Calculations on epsilon-InSe (at 2 GPa) with DFT-LDA yield a calculated smallest direct gap of 0.199 eV. In the lab, InSe (P-6m2) at ambient pressure shows a band gap of 1.31 eV (4 K, near-band-edge photoluminescence peak).
Calculations on Ga4 S2 Se1 Te1 (space group Cm, No. 8) with HSE06+D3(BJ) yield a calculated smallest direct gap of 1.687 eV.
Calculations on Ba1 Cu2 O3 Se1 Ti1 (space group P1, No. 1) with HSE yield a calculated smallest direct gap of 3.245 eV.
With evGW0@r2SCAN, we obtain for cubic SrCl2 a calculated smallest direct gap of 8.407 eV. Experimentally, it has a band gap of 7.5 eV.
Calculations on In2 Mg1 S4 (space group P-42m, No. 111) (on the lattice of MgIn2Se4) with BLYP yield a calculated smallest direct gap of 0.960 eV.
With HSE, we obtain for Na1 Rh1 Te2 (space group R-3m, No. 166) a calculated smallest direct gap of 1.343 eV and a hole eff. mass (directional harmonic avg.) of 0.466 mₑ.
With r²SCAN, we obtain for Cd1 Hg1 Se2 (space group Pmc2_1, No. 26) a calculated smallest direct gap of 0.216 eV.
Calculations on Na1 O1 (space group Cmce, No. 64) with DFT-LDA yield a calculated smallest direct gap of 2.536 eV.
With WC, we obtain for epsilon-In2S3 (+1% biaxial strain in the (10-10) plane) a calculated smallest direct gap of 0.324 eV. Measurements on unstrained In2S3 (β, I41/amd) find a smallest direct gap of 2.0 eV (300 K, optical).
Calculations on Mg1 O3 Zn2 (space group I4/mmm, No. 139) (at 6 GPa) with HSE yield a calculated smallest direct gap of 4.712 eV. Measurements on Mg1 O3 Zn2 (alloy, P63mc) find a band gap of 3.99 eV (film, optical transmission).
Calculations on Al6 As2 P1 Sb3 (space group P3m1, No. 156) (+0.75% biaxial strain in the (0001) plane) with M05 yield a calculated smallest direct gap of 1.537 eV.
With HSE, we obtain for TiRhBi (space group F-43m) a calculated smallest direct gap of 2.130 eV and a hole eff. mass (directional harmonic avg.) of 0.538 mₑ.
With r²SCAN, we obtain for B1 P1 Si2 (space group I-42d, No. 122) (+2.4% uniaxial strain along [100], other dimensions held) a calculated smallest direct gap of 0.493 eV.
Calculations on In2 S1 Se2 (space group Cm, No. 8) with HSE yield a calculated smallest direct gap of 1.255 eV.
Calculations on ilmenite MgTiO3 (-1.2% uniaxial strain along [1-100]) with HSE yield a calculated smallest direct gap of 5.371 eV, an energy relative to the unstrained structure of 1.272 meV/atom and a σ_uniaxial (tensile > 0) of -3.346 GPa. Experiment gives unstrained MgTiO3 (geikielite, R-3) a band gap of 3.7 eV.
Calculations on Cd1 I6 Sn2 (space group C2/m, No. 12) (-1% uniaxial strain along [100]) with TASK yield a calculated smallest direct gap of 2.759 eV.
With CAM-B3LYP, we obtain for Mg2Nb2O7 (space group C2/m) a calculated smallest direct gap of 8.354 eV.
With AM05, we obtain for C2 Si1 Ti1 (space group Cm, No. 8) a calculated smallest direct gap of 1.125 eV.
Calculations on Al2BPAs2 (space group P3m1) (at 9 GPa) with revM11 yield a calculated smallest direct gap of 5.858 eV.
With MGGAC, we obtain for GaAl3BAs5 (space group R3m) a calculated smallest direct gap of 1.125 eV.
With HSE, we obtain for MgCd3Te4 (space group Pmm2) (+3.6% shear strain between [001] and [010]) a calculated smallest direct gap of 1.813 eV, an energy relative to the unstrained structure of 2.809 meV/atom and a tangential stress of 0.714 GPa.
Calculations on MgCd2ZnSe4 (space group P-42m) with r²SCAN yield a calculated smallest direct gap of 1.676 eV.
Calculations on O4 W1 Zn1 (space group P2/c, No. 13) (+2.4% uniaxial strain along [001], other dimensions held) with evGW0@r2SCAN yield a calculated smallest direct gap of 4.899 eV.
With RS-DDH, we obtain for Ruddlesden-Popper Ba2ZrO4 (space group I4/mmm) a calculated smallest direct gap of 5.480 eV.